Simulation summary

According to GGA-PBEsol, Al3W2Mo (P2/m) has a min. optical phonon freq. at Γ (imag. as negative) of 58.98 cm-1.
According to MVS, Na4BaSb2 (R-3m) has a mh* (harmonic average over directions) of 0.632 m_e.
According to MACE-MPA-0 (machine-learned potential), HfPt (P4/nmm) (remark: without LO-TO splitting) has a maximum zone-center phonon frequency (no LO-TO splitting) of 124 cm-1.
At the GGA-PBEsol level, tetragonal KIn2ClBr2 (I4/mmm, No. 139) shows a stiffness matrix element C13 of 7.72 GPa, a stiffness matrix element C33 of 43.19 GPa, a stiffness matrix element C44 of 2.94 GPa, a Poisson's ratio (Voigt–Reuss–Hill average) of 0.343, a longitudinal acoustic velocity (polycrystalline average) of 2.740 km/s and a S-wave velocity of the polycrystalline material of 1.338 km/s.
At the BLYP level, rhombohedral YZnAsO (R-3m, No. 166) shows an enthalpy of formation of -1.98 eV atom⁻¹.
At the r²SCAN level, tetragonal In2GeTe (I-42d, No. 122) (+1.6% biaxial strain in the (001) plane, other dimensions held) (remark: without LO-TO splitting) shows a maximum zone-center phonon frequency (no LO-TO splitting) of 232 cm-1.
At the HISS level, ScTi3N4 (Pm-3m) (on the lattice of ScHf3N4) shows an average DOS within approximately ±0.2 eV of the Fermi level of 0.339 states/eV per atom.
According to HSE, Be3Zn2SeTe4 (R3m) has a computed smallest direct gap of 2.207 eV.
At the PET-OMAD-S (machine-learned potential) level, cubic CaCd2In (Fm-3m, No. 225) shows an enthalpy of formation of -0.30 eV atom⁻¹.
At the r2SCAN+D4 level, Ag2CuSbSe4 (I-42m) shows an average DOS within approximately ±0.4 eV of the Fermi level of 0.275 states/eV per atom.
According to GGA-PBEsol, anti-ThCr2Si2-type Er2BiO2 (I4/mmm, No. 139) has an a-axis lattice constant of 3.784 Å, a ρ of 9.618 g/cm³ and a mean nearest-neighbor separation of 2.467 Å. Measurements on it find a = 3.845 Å (powder).
According to r²SCAN, rhombohedral BeHg2ZnTe4 (R3m, No. 160) (+2.4% biaxial strain in the (10-10) plane, other dimensions held) has a mean nearest-neighbor separation of 2.679 Å, a shortest bond length from Te to its first coordination sphere of 2.475 Å and a longest Te–X distance (X = first-shell neighbor) of 2.861 Å.
According to GGA-PBEsol, tetragonal CaRu2SiGe (I4mm, No. 107) has an enthalpy of formation of -0.63 eV atom⁻¹.
At the HSE level, rhombohedral MgCd2ZnSe4 (R3m, No. 160) (remark: without LO-TO splitting) shows a maximum zone-center phonon frequency (no LO-TO splitting) of 304 cm-1.
At the GGA-PBEsol level, monoclinic La2AuZnAg2 (Cm, No. 8) (remark: doubtful: the cell and its end members may not have kept one structure) shows a mixing energy relative to La2AuAg3 and La2AuZn3 in the Pmm2 structure of -15.16 meV per atom.
According to DFT-LDA, tetragonal MoRu3Si2 (P4/mmm, No. 123) (remark: without LO-TO splitting) has a maximum zone-center phonon frequency (no LO-TO splitting) of 435 cm-1.
According to Stillinger-Weber (force field), wurtzite zinc monosulfide (P6_3mc, No. 186) (+1.5% uniaxial strain along [1-100]) has an atomic volume of 19.8 Å³/atom. As measured, unstrained ZnS (P63mc) has a volume of 19.81 Å³/atom (diffraction).
According to SCAN, tetragonal PtCo3Al4 (P4/mmm, No. 123) has an average DOS within approximately ±0.2 eV of the Fermi level of 0.279 states/eV per atom.
According to HSE, rhombohedral BaTaN2 (R-3m, No. 166) (remark: without LO-TO splitting) has a maximum zone-center phonon frequency (no LO-TO splitting) of 566 cm-1.
At the r²SCAN level, K3NaN4I2 (Cm) shows a min. optical phonon freq. at Γ (imag. as negative) of 34.69 cm-1.
According to mBJ, RbRhSe2 (R-3m) has a computed smallest direct gap of 1.659 eV.
At the GAM level, tetragonal MoCo2B2 (I4/mmm, No. 139) shows an average DOS within approximately ±0.2 eV of the Fermi level of 0.731 states/eV per atom.
At the GGA-PBEsol level, RbNaMg2Bi2 (P4mm) shows an atomic volume of 32.8 Å³/atom.
According to HSE, orthorhombic NbW3 (Immm, No. 71) (at 8 GPa) has an average DOS within approximately ±0.2 eV of the Fermi level of 0.297 states/eV per atom and a mean Fermi velocity ⟨vF⟩ of 9.316 10⁵ m/s.
At the r²SCAN level, Hg4STe3 (P3m1) shows an atomic volume of 33.1 Å³/atom.
At the GGA-PBEsol level, rhombohedral Ga2NAs (R3m, No. 160) (at 3 GPa) shows an average DOS within approximately ±0.2 eV of the Fermi level of 0.137 states/eV per atom, a direction-averaged ρλ of 44.43 10⁻¹⁶ Ω m² and an in-plane ρ0 × λ (⊥ c) of 34.99 10⁻¹⁶ Ω m².
At the r2SCAN+rVV10 level, orthorhombic Ga3B2Sb5 (Imm2, No. 44) shows a computed smallest direct gap of 0.318 eV.
At the GGA-PBEsol level, tetragonal SrAg2PtGe (I4mm, No. 107) shows an incompressibility of 85 GPa.
At the GFN1-xTB (tight binding) level, trigonal SnSi3 (P-3m1, No. 164) (+4.5% uniaxial strain along [0001]) shows a strain energy of 18.17 meV per atom and a uniaxial normal stress (compression negative) of 5.073 GPa.
At the LDA (VWN) level, tetragonal CaLa2SnN (P4/mmm, No. 123) shows an average DOS within approximately ±0.4 eV of the Fermi level of 0.517 states/eV per atom.
At the vdW-DF-cx level, cubic TaFe4Pd (F-43m, No. 216) shows an average DOS within approximately ±0.2 eV of the Fermi level of 1.068 states/eV per atom, a spin polarisation near the Fermi level of -39.21 % and a maximum site-projected spin moment of 1.898 μ_B.
According to WC, Sc2InYN4 (R-3m) has a mh* (harmonic average over directions) of 0.399 m_e.